Simulation summary

Calculations on zinc-blende AlP in F-43m (under biaxial strain of +3% in the (001) plane, other dimensions fixed) with GW (G0W0 from PBE) yield a computed energy band gap of 2.21 eV. When unstrained AlP (F-43m) is measured, the band gap is 2.5 eV.
With PBE, we obtain for AlAsCW in P3m1 a computed energy band gap of 0.00 eV.
With HSE06@PBE, we obtain for Al<sub>3</sub>P<sub>2</sub>Sb in P3m1 a computed energy band gap of 0.80 eV.
With revTPSS, we obtain for SiSn in R-3m a computed energy band gap of 0.00 eV.
Calculations on cubic SeZn (under biaxial strain of +2% in the (111) plane, other dimensions fixed) with HSEsol yield a computed energy band gap of 2.12 eV. In experiments on unstrained SeZn (zincblende, F-43m), the band gap is 2.67 eV.
Calculations on griceite (FLi) (at p = 5 GPa) with PBE0 yield a computed energy band gap of 12.92 eV. Experiment gives FLi (Fm-3m) at ambient pressure a band gap of 13.7 eV (single crystal, direct).
Calculations on 2H-LiNbS<sub>2</sub> with LDA yield a computed energy band gap of 0.63 eV.
With GFN1-xTB (tight binding), we obtain for 3C-CSi in F-43m (+4.5% [111] uniaxial strain) a computed energy band gap of 1.82 eV. As measured, unstrained CSi (3C, F-43m) has a band gap of 2.2 eV (bulk).
Calculations on rock-salt BrK in Fm-3m with GW (G0W0 from PBE) yield a computed energy band gap of 7.09 eV. Experimentally, BrK (Fm-3m) has a band gap of 7.6 eV.
With PBEsol, we obtain for MoSi2-type Al<sub>2</sub>Os ((110)-plane biaxial strain: -1%) a computed energy band gap of 0.21 eV.
With r²SCAN, we obtain for AlBN<sub>2</sub> in P-4m2 ((110)-plane biaxial strain: +1%) a computed energy band gap of 3.62 eV.
With HSE06@PBE, we obtain for chalcopyrite As<sub>2</sub>GeZn in I-42d a computed energy band gap of 0.92 eV. As measured, it has a band gap of 1.15 eV.